Computed values

According to PBE, TaW3 in P2/m has a lowest ω$_{opt}$(Γ) (< 0 if imaginary) of 143.0 1/cm.
At the PET-OMat-S (machine-learned potential) level, rhombohedral ZrCs$_{2}$Cl$_{3}$I$_{3}$ in No. 160 shows an atomic volume of 43 Å³/atom.
At the PET-OMAD-S (machine-learned potential) level, cubic SiGa in No. 225 shows a heat of formation of 0.2 eV atom⁻¹.
According to revPBE+D3(BJ), rhombohedral GaLiSTe in No. 160 has an electron effective mass of 0.28 m₀.
According to r²SCAN+D4, chalcopyrite AgInSe2 in I-42d has an atomic volume of 28 Å³/atom. Experimentally, it has a volume of 27.00 Å³/atom (diffraction).
According to HSE06@PBE, BaCaHf2O6 in P4/mmm has a calculated min. direct gap of 5.533 eV.
According to HSE06@PBE, rhombohedral silver antimony sulfide in No. 148 has a calculated band-gap energy of 1.1 eV. Experimentally, AgSbS2 (miargyrite, monoclinic, Cc) has a band gap of 1.72 eV (powder, diffuse reflectance spectroscopy).
According to LDA, tetragonal AgCsO in No. 139 (initial space group I4/m) has a calculated band-gap energy of 1.4 eV.
According to vdW-DF, Li2TaAsO6 in R3 (on the lattice of Li2TaNbO6) has a calculated band-gap energy of 2.2 eV.
According to r²SCAN+rVV10, MnO2 in P42nm has a net magnetization of 0.0 μ_B/atom.
According to PBE, orthorhombic NbCr$_{2}$TiO$_{8}$ in No. 65 (4 GPa) has an atomic volume of 10 Å³/atom.
At the HSE06@PBE level, tetragonal NbGaPb$_{2}$O$_{6}$ in No. 123 (at the lattice parameters of Pb$_{2}$InNbO$_{6}$) shows a calculated min. direct gap of 3.173 eV.